Band gap: calculated and measured

tetragonal PdBi2: calculated: DFT-PBE 0.00 eV; hybrid DFT (HSE06) 0.00 eV; DFT (LDA) 0.00 eV; DFT-PBEsol 0.00 eV; DFT (r2SCAN) 0.00 eV | expt.: 0 eV (β, a metal, no gap)
SrBi3 (Pm-3m): calculated: DFT-PBEsol 0.00 eV; PW91 0.00 eV; DFT (LDA) 0.00 eV; r2SCAN+D3(BJ) 0.00 eV; rSCAN 0.00 eV | expt.: 0 eV (a metal, no gap)
BaPt2Sb2 (C2/m): calculated: vdW-DF2 0.00 eV; DFT-PBEsol 0.00 eV; hybrid DFT (HSE06) 0.00 eV; DFT (r2SCAN) 0.00 eV; DFT (LDA) 0.00 eV | expt.: 0 eV (monoclinic variant of CaBe2Ge2 type, a metal, no gap)
YbFe2Al10 (Cmcm): calculated: DFT (r2SCAN) 0.00 eV | expt.: 0 eV (a metal, no gap)
double perovskite Sr2InSbO6: calculated: DFT (r2SCAN) 2.64 eV; GW (G0W0@r2SCAN) 4.13 eV; hybrid DFT (HSE06) 3.56 eV; an optimally tuned hybrid with spin-orbit coupling 4.31 eV; DFT-PBE 1.77 eV | expt.: 4.2 eV (powder, diffuse reflectance); 4.0 eV (optical gap, roughly, leaving aside a weak absorption at lower energies, at room temperature, by diffuse reflectance, on a powder)
CuC4NH3I (P-1): calculated: DFT (LDA) 0.75 eV; DFT (r2SCAN) 0.91 eV; rev-vdW-DF2 0.77 eV; r2SCAN+rVV10 0.91 eV; hybrid DFT (HSE06) 1.89 eV | expt.: 2.28 eV (powder, diffuse reflectance)
RbCuZrS3 (Cmcm): calculated: PBE0 2.23 eV; r2SCAN+D3 0.84 eV; DFT (LDA) 0.46 eV; hybrid DFT (HSE06) 1.50 eV; DFT-PBEsol 0.52 eV | expt.: 1.44 eV (diffuse reflectance)
KMgBi (P4/nmm): calculated: GW (G0W0@r2SCAN) 1.31 eV; hybrid DFT (HSE06) 1.00 eV; DFT (r2SCAN) 0.96 eV; DFT-PBEsol 0.46 eV; PBE0 1.63 eV | expt.: 0.02 eV (single crystal, 5.2 K, scanning tunnelling spectroscopy)
CaTa4O11 (P6322): calculated: DFT-PBEsol 3.62 eV; hybrid DFT (HSE06) 5.15 eV; GW (G0W0@r2SCAN) 5.47 eV; DFT (LDA) 3.62 eV; DFT (r2SCAN) 4.09 eV | expt.: 4.4 eV (powder)
CeIrAl4Si2 (P4/mmm): calculated: DFT (r2SCAN) 0.00 eV; DFT-PBE 0.00 eV; DFT (LDA) 0.00 eV; DFT-PBEsol 0.00 eV; PBEsol+SOC 0.00 eV | expt.: 0 eV (a metal, no gap)
Cu (Fm-3m): calculated: DFT (r2SCAN) 0.00 eV; HLE17 0.00 eV; DFT-PBEsol 0.00 eV; DFT (LDA) 0.00 eV; DFT-PBE 0.00 eV | expt.: 0 eV (a metal, no gap)
Sr2TiO3F2 (P4/nmm): calculated: hybrid DFT (HSE06) 3.96 eV; DFT-PBEsol 2.31 eV; DFT (r2SCAN) 2.72 eV; BEEF-vdW 2.31 eV; GW (G0W0@r2SCAN) 4.66 eV | expt.: 3.36 eV (powder, 295 K, diffuse reflectance)